Computed values

Compound, Space group, Case, Method, Remark, Result, measured
tetragonal Ag5Al2, I4/mmm, 5 GPa, HSE03, -, volume per atom 16.1 Å^3/atom, -
Ba2RuHgO6, Fm-3m, -, LAK, -, density of electronic states g(E) within roughly 0.2 eV on either side of the Fermi level 0.578 states/eV per atom; spin polarisation in the vicinity of the Fermi level 97.95 %; highest spin moment of any atom 1.566 μ_B, -
monoclinic La8Cu2Ag, C2/m, (010)-plane biaxial strain: -2.4%, PBEsol, -, volume per atom 28.0 Å^3/atom, -
trigonal Nb2ReS4Se2, P3m1, -, HSE06+D3(BJ), doubtful, net magnetic moment μ 0.27 μB per atom, -
monoclinic Si, C2/m, (010)-plane biaxial strain: +3.6%, LDA, -, lowest optical-branch frequency at the BZ center (negative for an imaginary mode) 96.10 cm-1, -
trigonal ordered Sn0.375Si0.625C, P3m1, -, SOGGA, -, computed band gap E_g 0.00 eV, -
rhombohedral Ag3Mn3VTe8, R-3m, -, LDA, -, net magnetic moment μ 0.81 μB per atom, -
weberite-type La3TaO7, -, -, PBEsol, -, volume per atom 14.7 Å^3/atom, -
trigonal UBi2O6, P-3m1, "(0001) biaxial strain, ε_∥ = +3%, ε_⊥ = 0", SevenNet-0+D3(BJ) (machine-learned potential), -, total energy per atom referenced to zero strain 25.70 meV per atom; average in-plane stress (tensile positive) 9.118 GPa, -
rhombohedral CuAlS2, R3m, -, RPA@r2SCAN, -, formation enthalpy -1.00 eV/atom, -
cubic NpCo2, Fd-3m, -, LDA, -, density of electronic states g(E) within roughly 0.2 eV on either side of the Fermi level 2.307 states/eV per atom, -
trigonal BaGe4O9, P321, (11-20)-plane biaxial strain: +0.8%, MACE-MPA-0 (machine-learned potential), -, volume per atom 13.9 Å^3/atom, unstrained BaGe4O9 (P3): volume 13.17 Å³/atom (diffraction)